Computed values

## MnRbH2Cl8 in P-1
r²SCAN+U+rVV10 results
formation energy: -0.94 eV atom⁻¹

## IrBa6Se2Br3 in C2/m
r²SCAN+rVV10 results
formation energy: -1.81 eV atom⁻¹

## Zn2AgCa8 in C2/m
DFT-r2SCAN results
formation energy: -0.12 eV atom⁻¹

## Pt3Co in Pm-3m
PBE0 results
formation energy: -0.34 eV atom⁻¹

## green phase CuSm2BaO5
r²SCAN0 results
formation energy: -2.98 eV atom⁻¹

## Np2Tl3LiSe6 in C2/m
r²SCAN+rVV10 results
formation energy: -1.18 eV atom⁻¹

## CdCuSm in P-62m
DFT-r2SCAN results
formation energy: -0.31 eV atom⁻¹

## Pu2N2Se in P63/mmc
DFT-r2SCAN results
formation energy: -1.70 eV atom⁻¹

## MgAgAs-type PdErSb
revTPSS results
formation energy: -1.11 eV atom⁻¹

## Rb8Br4Cl3 in C2/m
r²SCAN+rVV10 results
formation energy: -1.94 eV atom⁻¹

## C6H3ClN3S2Se2 in P212121
r²SCAN+rVV10 results
formation energy: 0.15 eV atom⁻¹

## TcSCl3 in P-1
r²SCAN+rVV10 results
formation energy: -0.83 eV atom⁻¹

## NbBa2O4 in P21/c
DFT-r2SCAN results
formation energy: -2.94 eV atom⁻¹

## LuAsSe in Pnma
DFT-r2SCAN results
formation energy: -1.53 eV atom⁻¹

## K2AmO3 in C2/m
DFT-r2SCAN results
formation energy: -2.33 eV atom⁻¹

## orthorhombic platinum silicide
PBE0 results
formation energy: -0.79 eV atom⁻¹
experiment: formation enthalpy -120 kJ/mol, or -0.62 eV/atom (298.15 K)